AuNi3 in R-3m
functional: PBEsol
electronic DOS in a window of about ±0.2 eV centered on the Fermi energy: 1.491 states/eV per atom
average v_F: 2.336 10⁵ m/s
spin polarisation near the Fermi level: -76.03 %
maximum site-projected spin moment: 0.722 Bohr magnetons

Ge3Si5 in Amm2, -1.6% uniaxial strain parallel to [010]
functional: SevenNet-l3i5 (machine-learned potential)
volume: 21.4 Å³ per atom

HfGe3Se6S2, nanosheet
functional: PBEsol
avg. NN distance r_NN: 2.526 Å
vertical distance between the top and bottom atoms: 3.169 Å
length of lattice vector a: 7.079 Å
cell length b: 12.47 Å
average distance from the Ge site to its 6 nearest neighbors: 2.542 Å

HfNbTi2O8 in Cmm2
functional: PBE
magnetic moment per atom: 0.08 Bohr magnetons per atom

TaN in I4_1md, under biaxial strain of -2% in the (001) plane
functional: PBEsol
volume: 10.3 Å³ per atom
observed: unstrained TaN (P6/mmm): volume 11.28 Å³/atom (diffraction)

cubic perovskite SrNbO3, -1.5% uniaxial strain parallel to [110]
functional: PBEsol
remark: doubtful
electronic DOS in a window of about ±0.2 eV centered on the Fermi energy: 0.245 states/eV per atom

LaTiO2S in P4/mmm
functional: vdW-DF-C09
electronic DOS in a window of about ±0.2 eV centered on the Fermi energy: 0.381 states/eV per atom

TiTaRu2 in Fm-3m
functional: PBEsol
heat of formation: -0.53 eV atom⁻¹

Cd2HfO4 in Pbam
functional: PBE
effective mass of electrons: 0.23 m_e

TaSi2 in I4/mmm
functional: PBEsol
lowest zone-center optical phonon frequency (negative if imaginary): 270.0 cm^-1

Ni2PbSb3O8 in Ama2
functional: r2SCAN
maximum site-projected spin moment: 1.750 Bohr magnetons

MoB2 in P6_3/mmc
functional: PBEsol
length of lattice vector a: 2.904 Å
unit-cell parameter c: 7.696 Å
density: 6.946 g/cc
avg. NN distance r_NN: 1.943 Å
min. Mo–1NN distance: 2.242 Å
longest Mo–neighbour distance in the first coordination sphere: 2.322 Å
observed: MoB2 (hexagonal, P6/mmm): density 7.78 g/cm³ (theoretical density)

RbGe2AsBr2 in P-6m2
functional: PBEsol
remark: without LO-TO splitting
ω_max(Γ): 202 cm^-1

WCrO4 in Cmmm
functional: LAK
remark: doubtful
electronic DOS in a window of about ±0.4 eV centered on the Fermi energy: 0.143 states/eV per atom

LaGaO3 in Imma, +1.5% uniaxial strain parallel to [001]
functional: MACE-MPA-0+D3(BJ) (machine-learned potential)
E_strained − E_unstrained: 2.157 meV/atom
uniaxial stress (+ tensile, − compressive): 3.892 GPa

Pd2Co3 in R-3m
functional: MEAM (force field)
shear modulus (VRH average): 94.40 GPa
Hill-averaged Young's modulus: 251.6 GPa
elastic stiffness c11: 339.2 GPa
elastic stiffness c12: 169.0 GPa
elastic stiffness c13: 202.3 GPa
elastic stiffness c33: 471.6 GPa

MnPd2Ni in Pmm2, +1.8% shear, axes [100] and [010]
functional: PBEsol
avg. NN distance r_NN: 2.570 Å
min. Mn–1NN distance: 2.545 Å
longest Mn–neighbour distance in the first coordination sphere: 2.864 Å

gamma-Co2SiO4, +2.4% biaxial strain in (110), no Poisson relaxation
functional: PBEsol
remark: doubtful
E_strained − E_unstrained: 15.84 meV/atom

In4Ga4SSe7 in P3m1
functional: PET-OMat-S (machine-learned potential)
remark: doubtful: it includes the strain energy of another functional's geometry
heat of formation: -0.51 eV atom⁻¹

Sc2TaNbO8 in P2
functional: MACE-MPA-0 (machine-learned potential)
heat of formation: -3.28 eV atom⁻¹

MgSnAs2 in R3m, +1.5% uniaxial strain along [11-20]
functional: PBE
volume: 29.4 Å³ per atom

TiV2 in Fd-3m
functional: PET-OMat-S (machine-learned potential)
lowest zone-center optical phonon frequency (negative if imaginary): 51.86 cm^-1

Ge2TeS2Se, nanosheet
functional: PBEsol
remark: doubtful
work function φ: 5.35 eV

Ba2TiTaO6 in Fm-3m
functional: MACE-MPA-0 (machine-learned potential)
bulk modulus K: 154 GPa